Simulation summary

Hf2ZrTiO8 in I-42m, uniaxial strain ε = +0.8% along [100] by PBEsol → calculated smallest valence-to-conduction band gap at the same k-point 3.415 eV
W4S3Se5 in Cm by PBE+D3(BJ) → calculated smallest valence-to-conduction band gap at the same k-point 1.258 eV
MgSnO2 in P4mm by HSE06+D3(BJ) → calculated smallest valence-to-conduction band gap at the same k-point 2.808 eV
indium vanadate (InVO4) in I41/a, constrained to the YVO4 lattice by PBEsol → calculated smallest valence-to-conduction band gap at the same k-point 1.644 eV
tantala (Ta2O5) in Pmm2, uniaxial strain ε = +1.6% along [010] by PBE0@PBE → calculated smallest valence-to-conduction band gap at the same k-point 5.049 eV; vs measured: unstrained Ta2O5 (Amm2): band gap = 4.0 eV (powder, diffuse reflectance)
ScGa3O6 in Cm by WC → calculated smallest valence-to-conduction band gap at the same k-point 2.773 eV
CdHgSSe in R3m by revPBE (remark: doubtful: the gap is so narrow that the bands may be crossed or inverted) → calculated smallest valence-to-conduction band gap at the same k-point 0.108 eV
SnPbO3 in Amm2, -3.6% isotropic strain within the (001) plane by WC → calculated smallest valence-to-conduction band gap at the same k-point 2.998 eV; vs measured: unstrained SnPbO3 (Fd-3m): band gap = 2.8 eV (powder, UV-vis diffuse reflectance)
cubic LAO, -1.5% isotropic strain within the (110) plane by SCAN → calculated smallest valence-to-conduction band gap at the same k-point 3.958 eV; vs measured: unstrained LaAlO3 (R-3c): band gap = 5.6 eV (single crystal, optical measurement)
TiNiGe half-Heusler by PBEsol → calculated smallest valence-to-conduction band gap at the same k-point 1.379 eV
Rb2FBr in P4/mbm by LDA+SOC → calculated smallest valence-to-conduction band gap at the same k-point 3.143 eV
Ga4Al4P7Sb in Pm by HSE06@PBE → calculated smallest valence-to-conduction band gap at the same k-point 1.212 eV
Sn2S3Se in P3m1, +3% isotropic strain within the (11-20) plane by PBEsol+D3(BJ) → calculated smallest valence-to-conduction band gap at the same k-point 0.917 eV
alpha-gallium(III) nitride by HSE06@PBE → calculated smallest valence-to-conduction band gap at the same k-point 2.918 eV; vs measured: band gap = 3.4 eV (wurtzite, at Γ)
TiWO5 in Pmn21, shear strain of +2.25% between the [010] and [100] directions by rSCAN → calculated smallest valence-to-conduction band gap at the same k-point 1.826 eV
GaAlAs2 in P-4m2, on the lattice of GaAlP2 by HSE06@PBE → calculated smallest valence-to-conduction band gap at the same k-point 1.989 eV